DFT results

According to r²SCAN, Fe₂SiO₄ olivine has an a-axis length of 10.406 Å, a b-axis length of 6.055 Å and a unit cell dimension c of 4.821 Å. Measurements on Fe2SiO4 (Pnma) find a = 10.39, b = 6.055, c = 4.798 Å (296 K, diffraction, on the paper's own axes).
According to r2SCANh, cubic MoAg₂O₄ (at the r2SCAN geometry) has a calculated direct band gap of 3.30 eV. Experimentally, it has an optical gap of 3.38 eV (the highest of five samples, the lowest being 3.30 eV, at an unstated temperature, by diffuse reflectance, on a powder).
At the DFT-LDA level, RhHo [Pm3̄m] (remark: 4f moments left out) shows a magnetic moment of 0.0 μB per atom.
According to GGA-PBE, alpha-Co [P6₃/mmc] has an a-axis length of 2.494 Å and a unit cell dimension c of 4.032 Å. Experiment gives it a = 2.51, c = 4.07 Å (hcp).
At the B3LYP level, cubic spinel Cr₂CdO₄ (remark: in its own antiferromagnetic order) shows a magnetic moment of 0.0 μB per atom.
At the revPBE+D3 level, Cs2ZnGe3Se8 [P212121] shows a ΔEf of -0.6 eV/atom.
At the HSEsol level, alpha-CsCl [Pm3̄m] shows a static dielectric constant of 8. In experiments on CsCl (Pm-3m), the static permittivity is 7.2 (table mostly at 300 K).
At the PBE0 level, Cr5B3 [I4/mcm] shows a ΔEf of 0.1 eV/atom. As measured, Cr5B3 (I4/mcm) has a formation enthalpy of -248.9 kJ/mol, or -0.3225 eV/atom (tetragonal, 298 K).